Within hybrid DFT (HSE06), DyBiBr6 (R3) (remark: 4f levels left out) is found to have a computed least direct gap of 4.60 eV.

barium monofluorophosphate (P2₁/c) was studied in hybrid DFT (HSE06), where its computed least direct gap equals 7.32 eV and its computed band gap with spin-orbit coupling equals 7.32 eV.

delafossite copper aluminum oxide (R3̄m) was studied in hybrid DFT (HSE06), where its computed least direct gap equals 3.99 eV, its density equals 5.11 g/cm³ and its energy above competing phases equals -35 meV/atom. In experiments on it, the density is 5.104 g/cm³ (rhombohedral, X-ray).

Within HSEsol, Cu₂Al₂Se₃S (C2) is found to have a computed least direct gap of 2.47 eV, a computed band gap with spin-orbit coupling of 2.44 eV, a density of 4.57 g/cm³ and an energy above competing phases of 4 meV/atom.

LiBC (P63/mmc) was studied in hybrid DFT (HSE06), where its computed least direct gap equals 1.95 eV.

Within hybrid DFT (HSE06), LiCuAl2Te4 (I-4) is found to have a computed least direct gap of 2.55 eV.

Within hybrid DFT (HSE06), NiMnF₆ (R3̄) is found to have a computed least direct gap of 4.51 eV, a density of 3.86 g/cm³ and an energy above competing phases of -74 meV/atom.

tristrontium tungstate (R3̄) was studied in hybrid DFT (HSE06), where its computed least direct gap equals 4.77 eV.

Bi3SbSe6 (R3m) was studied in hybrid DFT (HSE06), where its computed least direct gap equals 0.67 eV and its computed band gap with spin-orbit coupling equals 0.10 eV.

CsRbSe (P4/nmm) was studied in hybrid DFT (HSE06), where its computed least direct gap equals 2.78 eV.

Within HSEsol, CsSmGeSe₄ (P2₁2₁2₁) (remark: 4f levels left out) is found to have a computed least direct gap of 2.58 eV and a computed band gap with spin-orbit coupling of 2.47 eV. Experimentally, it has a band gap of 2.2 eV and a band gap of 2.2 eV (orthorhombic).

Li₂SrI₄ (C2/m) was studied in hybrid DFT (HSE06), where its computed least direct gap equals 5.08 eV and its computed band gap with spin-orbit coupling equals 4.76 eV.

beta-arsenic telluride (R3̄m) was studied in hybrid DFT (HSE06), where its computed least direct gap equals 0.60 eV. When As2Te3 (C2/m) is measured, the band gap is 1.0 eV (298 K).

Within hybrid DFT (HSE06), NiCr₂S₄ (C2/m) is found to have a computed least direct gap of 1.65 eV.

Within hybrid DFT (HSE06), ScGaO₃ (C2/m) is found to have a computed least direct gap of 5.33 eV.

Pb₃(BO₃)₂ (P1̄) was studied in r2SCAN+rVV10, where its computed least direct gap equals 2.78 eV.

rhombohedral lanthanum ferrite was studied in hybrid DFT (HSE06), where its computed least direct gap equals 3.73 eV, its density equals 6.69 g/cm³ and its energy above competing phases equals 8 meV/atom. In experiments on LaFeO3 (perovskite, Pnma), the density is 6.631 g/cm³ (from unit-cell volume).

Within hybrid DFT (HSE06), MgZn2S3 (Cc) is found to have a computed least direct gap of 3.77 eV.

Mg₂Cd₂TeSe₃ (C2) was studied in hybrid DFT (HSE06), where its computed least direct gap equals 2.39 eV and its computed band gap with spin-orbit coupling equals 2.22 eV.

BaGaAlO4 (C2) was studied in hybrid DFT (HSE06), where its computed least direct gap equals 5.35 eV and its computed band gap with spin-orbit coupling equals 5.35 eV.

Within hybrid DFT (HSE06), sodium trithiocarbonate (C2/c) is found to have a computed least direct gap of 2.65 eV, a density of 1.92 g/cm³ and an energy above competing phases of 110 meV/atom.

zinc aluminate spinel (Fd3̄m) was studied in r2SCANh, where its computed least direct gap equals 5.79 eV, its density equals 4.65 g/cm³ and its energy above competing phases equals -67 meV/atom. Experimentally, ZnAl2O4 (Fd-3m) has a density of 4.58 g/cm³ (spinel, specific gravity).

Within hybrid DFT (HSE06), Li₅SbO₅ (C2/m) is found to have a computed least direct gap of 5.09 eV and a computed band gap with spin-orbit coupling of 4.73 eV.

CsBaI₃ (Cmcm) was studied in hybrid DFT (HSE06), where its computed least direct gap equals 4.81 eV and its computed band gap with spin-orbit coupling equals 4.30 eV.

Within hybrid DFT (HSE06), Cs₃SnTe₃ (C2/c) is found to have a computed least direct gap of 1.87 eV and a computed band gap with spin-orbit coupling of 1.78 eV.

CaSiN2 (Pbca) was studied in hybrid DFT (HSE06), where its computed least direct gap equals 4.76 eV, its density equals 3.31 g/cm³ and its energy above competing phases equals 15 meV/atom. Measurements on CaSiN2 (Pbca) find an optical gap of 4.5 eV (at an unstated temperature, by diffuse reflectance).

Ca₅Nb₄O₁₅ (P3̄c1) was studied in hybrid DFT (HSE06), where its computed least direct gap equals 4.70 eV and its computed band gap with spin-orbit coupling equals 4.61 eV.

orthorhombic Y₂TiO₅ was studied in hybrid DFT (HSE06), where its computed least direct gap equals 5.33 eV.

Within HSE06+D3, CuIn2PSe2 (I-4m2) is found to have a computed least direct gap of 0.96 eV, a computed band gap with spin-orbit coupling of 0.90 eV, a density of 5.54 g/cm³ and an energy above competing phases of 3 meV/atom.

barium diselenide (C2/c) was studied in hybrid DFT (HSE06), where its computed least direct gap equals 1.72 eV.

barium metasilicate (P2₁/c) was studied in hybrid DFT (HSE06), where its computed least direct gap equals 6.49 eV.

Rb₂In₂B₂P₄O₁₆(OH)₂ (P1̄) was studied in hybrid DFT (HSE06), where its computed least direct gap equals 6.29 eV.